When BaSeS3 (P2_1/m, no. 11) is calculated with PET-OMat-S (machine-learned potential), the enthalpy of formation is -0.81 eV/atom. We ran AM05 on a (001) slab of CoPt (Pmma, no. 51) (d_slab = 13.7 Å) and found that its work function Φ is 5.28 eV. We ran PBEsol on In2GaAlP4 (Cm, no. 8) and found that its Debye temperature from elastic wave velocities is 362.7 K. We ran PBE on TiSiN2S (Cm) and found that its largest normal-mode wavenumber at the simulation cell's Brillouin-zone center is 920.1 cm⁻¹ and its hole effective mass (harmonic mean over directions) is 1.191 m0. We ran r2SCAN on the (001) surface of B20 NiSi (P213) (6.8 Å film) and found that its work function Φ is 4.65 eV. Experimentally, NiSi (Pnma) has a work function of 4.84 eV (approximate value). When a tantalum-for-tungsten substitution in tungsten hemiboride (W2B) (I4/mcm, no. 140) (site fraction 1/16) is calculated with PBEsol, the substitution energy is -0.52 eV. We ran PBEsol on a (001) slab of chlorargyrite (silver monochloride) (d_slab = 11.2 Å) (remark: doubtful: it includes the strain energy of another functional's geometry) and found that its surface energy per unit area is 0.23 J m-2. When a (100) slab of diplatinum silicide (Pt2Si) (I4/mmm, no. 139) (d_slab = 11.8 Å) is calculated with PBE (remark: doubtful: it includes the strain energy of another functional's geometry), the surface energy per unit area is 1.45 J m-2. We ran PBE on a (100) slab of CsScF4 (I-4m2, no. 119) (d_slab = 16.2 Å) and found that its calculated electronic band gap is 5.58 eV. We ran MACE-MPA-0 (machine-learned potential) on neutral cobalt on the germanium site (next to 6 Co and 4 Ni) in Co2Ni2SiGe (Pm, no. 6) (24-atom supercell, elemental reference states) and found that its formation energy is 1.34 eV. When a neutral arsenic-site vacancy in ordered TaAs0.5P0.5 (Imm2, no. 44) (36-atom supercell) is calculated with r2SCAN, the average DOS within approximately ±0.4 eV of the Fermi level is 0.260 states/eV per atom. When cupric selenide (CuSe) (F-43m, no. 216) is calculated with PBE+D4, the V/N is 20.3 A^3/atom. In the lab, CuSe (P63/mmc) shows a volume of 19.31 Å³/atom (diffraction). When a (110) film of Fe3Al (about 8 Å thick, with Ru for the outermost Fe) is calculated with PBEsol, the work function Φ is 4.82 eV. We ran PBE on CuAl2O4 (Fd-3m) and found that its magnetic moment is 0.14 μB per atom. When a (0001)-oriented film of elemental ruthenium (Ru) (roughly 9 Å in thickness, outermost Ru sites occupied by Rh) is calculated with PBE, the work function Φ is 5.11 eV. We ran PBEsol on a (100) slab of CoNiCu (Imm2, no. 44) (d_slab = 3.7 Å) and found that its work function Φ is 4.52 eV.